Calculated properties

formula  symmetry  case  experiment  functional  remark  net moment [μB/atom]
MnFe3Co3Pt  P4mm  -2% biaxial strain in the (001) plane  -  DFT (PBEsol)  not the ground state  1.87
rutile vanadium dioxide  P4_2/mnm  -  -  vdW-DF  -  0.33
Fe3PtNi4  C2/m  -  -  DFT (PBEsol)  -  1.39
Fe3Sn  P63/mmc  -0.5% biaxial strain in the (10-10) plane  Fe3Sn (P63/mmc): net moment 1.7 μB/atom (at 2 K, by SQUID magnetometry, on a single crystal)  TM  -  1.70
Fe5Co2Ni  R3m  -  -  HISS  -  2.45
UNi2P2  I4/mmm  +2.25% uniaxial strain along [110]  -  r2SCAN meta-GGA  -  0.49
Hf5Mn4Cu  P4/mmm  -  -  r2SCAN meta-GGA  -  0.54
PuPt5  R3m  -  -  rVV10  -  0.00